r2SCAN predicts that Sn-site Bi in cubic antiperovskite Ba3SnN (substitution level 1/8) has a lattice constant a of 5.535 Å, a mean distance from the doped site to its 12 nearest neighbours of 3.922 Å and a change in volume per atom of 0.044 %.
PBEsol predicts that the (010) surface plane of Ca3In3Sn2 in Cmcm (slab thickness = 11.6 Å) has a surface energy of 0.52 J/m2.
OFR2 predicts that WNi4 in I4/m has a density of states within about 0.2 eV of the Fermi level of 0.927 states/eV per atom.
WC predicts that P-site O in NiAs-type AlP in P63/mmc (substitution level 1/24) (remark: doubtful) has a density of states within about 0.4 eV of the Fermi level of 0.154 states/eV per atom.
r2SCAN predicts that neutral antisite Ru on the Ca sublattice in Ca6RuO8 in I4/mmm (calculated in a cell of 30 atoms) (remark: doubtful: the average over energy may be far from the value at the Fermi level itself, and can even change the other way) has a density of states within about 0.4 eV of the Fermi level of 0.182 states/eV per atom and a spin polarisation near the Fermi level of -57.73 %.
r2SCAN gives Mn2Ge in I4/mmm a density of states within about 0.2 eV of the Fermi level of 0.611 states/eV per atom, a spin polarisation near the Fermi level of -40.81 % and a largest spin moment on one atom of 3.948 μB.
r2SCAN predicts that Al2PN in Cm has an energy of formation of -1.03 eV/atom.
HSE06 gives the (110) surface plane of Tl2TeCl2Br4 in C2/m (slab thickness = 11.9 Å) a theoretical band gap of 3.08 eV.
PBEsol gives TiCo6Si6 in P6/mmm a lowest optical phonon at the zone centre (negative if imaginary) of -107.2 cm⁻¹.
r2SCAN predicts that Ta-site Cr (site 1 of 2) in 6R-TaS2 (substitution level 1/8) has a density of states within about 0.4 eV of the Fermi level of 0.387 states/eV per atom, a spin polarisation near the Fermi level of -9.24 %, a net spin moment of the cell of 4.123 μB and a largest spin moment on one atom of 2.662 μB.
r2SCAN gives Ba2Al3GaSe8 in Pm a mean electron mass of 0.55 m_e.
MVS gives MnAl2Ga in P42/mnm a net moment of 0.25 μB/atom.
PBEsol predicts that Ca2Bi2O4IBr in Pm has a density of 6.296 g/cm³, a mean distance to the nearest neighbour of 2.486 Å, a mean distance from I to its 22 nearest neighbours of 3.764 Å and a mean distance from Br to its 22 nearest neighbours of 3.764 Å.
PET-MAD-S 1.6 (machine-learned potential) gives a neutral Sb vacancy in RuSbP in Pmn21 (pure-element reservoirs, 24-atom supercell) a defect formation energy of 2.04 eV.
In the lab, MgZn2O3 (alloy, P63mc) shows a band gap of 3.99 eV (film, optical transmission). r2SCAN+rVV10 predicts that Mn substituting for Zn (site 3 of 4) in MgZn2O3 in Amm2 (1 in 8) has a theoretical widest gap near the Fermi level of 0.475 eV and a theoretical gap between filled and empty levels of 0.048 eV.
LDA predicts that Pt3Al in I4/mcm has a density of states within about 0.4 eV of the Fermi level of 0.509 states/eV per atom.
LDA gives CaNi2P2O8 in R-3 a largest spin moment on one atom of 1.532 μB.
HSE06+D3(BJ) predicts that neutral antisite Sb on the Bi sublattice (site 2 of 4) in Bi4Sb2Se3Te6 in P3m1 (calculated in a cell of 45 atoms) has a theoretical widest gap near the Fermi level of 0.636 eV and a theoretical gap between filled and empty levels of 0.636 eV.
As measured, FeGe2 (I4/mcm) has an ordered moment of 1.2 μB (tetragonal Al2Cu type, for Fe). BLYP gives CuAl2-type FeGe2 a density of states within about 0.4 eV of the Fermi level of 0.539 states/eV per atom, a spin polarisation near the Fermi level of -21.45 % and a largest spin moment on one atom of 1.311 μB.
SevenNet-l3i5 (machine-learned potential) gives Ba3Be3AsP2H3 in R3 a transverse speed of sound in a polycrystal of 2.582 km/s and an elastic Debye temperature of 326.7 K.
BEEF-vdW predicts that Ta-site Nb in Ta2Mo9 in P-1 (substitution level 1/6) (remark: doubtful: it includes the strain energy of another functional's geometry) has a substitution energy of 0.17 eV.
MACE-MPA-0 (machine-learned potential) gives Li2B2Se3S in C2 a bulk modulus of 57 GPa.
SevenNet-l3i5 (machine-learned potential) predicts that Zr2Ir2Al3Ga in Cm has a volume of 17.1 Å³/atom.
HSE06 gives the (110) surface plane of CsInBr3 in Fm-3m (slab thickness = 16.1 Å) an electron affinity of 4.01 eV.